Compound, Space group, Case, Method, Remark, Result, measured
rock-salt calcium monotelluride (001) surface, #225, 12.6 Å thick, PW91, doubtful: it includes the strain energy of another functional's geometry, E_surf 0.27 J/m², -
SnSi3O8, C2/m, -, SevenNet-l3i5 (machine-learned potential), -, average volume per atom 9.0 Å^3/atom, -
PbZnPF, P4/nmm, "(100) surface, 5.9 Å film", SevenNet-l3i5 (machine-learned potential), -, E_surf 0.43 J/m², -
Pt5Sr, #191, -, DFT-PBEsol, -, average volume per atom 18.3 Å^3/atom, volume 18.35 Å³/atom (diffraction)
Al4CuRh (100) surface, #97, 11.9 Å thick, DFT (LDA), -, DOS near EF (about ±0.2 eV) 0.448 states/eV per atom, -
TiBaSO2, #123, -, DFT-PBEsol, doubtful: the cell and its end members may not have kept one structure, formation energy referenced to the Pm-3m phases of BaTiO3 and BaTiS3 239.5 meV/atom, -
Pt4Pd, C2/m, -, DFT-PBEsol, -, E_f -0.02 eV atom⁻¹, -
WC-type molybdenum monophosphide, -, "P-site S (SP), 25% S doping", DFT-PBE, -, cell parameter a 3.246 Å; lattice constant c 3.186 Å; average distance from the dopant site to its 6 nearest neighbors 2.460 Å; atomic volume change ΔΩ/Ω0 0.106 %, -
GaLuO3 (11-20) surface, #161, 8.1 Å thick, DFT-PBE, -, CBM depth below vacuum 3.91 eV, -
nickel, -, "neutral H interstitial (H_{i}), cell size N_atoms = 27", DFT-PBE, -, largest displacement of a host atom 0.034 Å, -
cuprite red copper oxide (111) surface, -, 4.9 Å thick, DFT-PBE, doubtful: it includes the strain energy of another functional's geometry, E_surf 0.69 J/m², -
cobalt sulfoantimonide (001) surface, #198, 8.8 Å thick, LAK, -, CBM depth below vacuum 4.44 eV, -
LiAgCl2 (10-10) surface, #166, 6.5 Å thick, DFT-PBE, -, CBM depth below vacuum 4.55 eV, -
TaMoS3Se, P3m1, "neutral Se-on-S antisite (site 2 of 3), 24-atom cell", PBE+D3(BJ), -, mean outward relaxation of the nearest neighbours around the defect 0.040 Å; largest displacement of a host atom 0.040 Å, -
PbTi3, #194, -, SevenNet-0 (machine-learned potential), -, average volume per atom 18.8 Å^3/atom, -
NbC, P63/mmc, "(10-10) surface, 12.8 Å film", DFT-PBE, -, E_vac − EF 3.84 eV, NbC (Fm-3m): work function 3.8 eV
HfWO4, Pmmm, "(010) surface, 10.3 Å film", DFT-PBEsol, -, nearest-neighbor distance averaged over all atoms 1.972 Å; distance between the top and bottom atomic planes of the slab 9.234 Å; minimum interatomic distance 1.884 Å, -
Al4PSb2As, #25, -, PET-OMAD-S (machine-learned potential), -, average volume per atom 25.1 Å^3/atom, -
In2SeS, R3m, "sheet, 2 layers", HSE06@PBE, doubtful, CBM depth below vacuum 4.61 eV, -
geikielite (magnesium titanium trioxide), #148, "O-site N (NO), 16.7% N doping", DFT-r2SCAN, -, calculated largest energy gap near the Fermi level 1.555 eV; calculated occupied-unoccupied gap 1.349 eV, undoped MgTiO3 (R-3): band gap 3.7 eV (298 K)
Rb3KSe2Br6Cl6, #160, -, PBE+D3(BJ), doubtful: the cell and its end members may not have kept one structure, formation energy referenced to the R-3m phases of K2SeBr3Cl3 and Rb2SeBr3Cl3 0.459 meV/atom, -
Li2BrI, #156, "neutral Br monovacancy (VBr), cell size N_atoms = 36", PBE+D3(BJ), -, M_tot per cell 0.999 Bohr magnetons; maximum site-projected spin moment 0.037 Bohr magnetons, -
TiHf2ZrN4, #8, -, DFT-PBEsol, -, average volume per atom 11.0 Å^3/atom, -
1T-NbS2, P-3m1, "neutral Nb vacancy, under +1% of biaxial strain in the (0001) plane, 27-atom cell", PBE+D3(BJ), -, DOS near EF (about ±0.4 eV) 0.387 states/eV per atom, -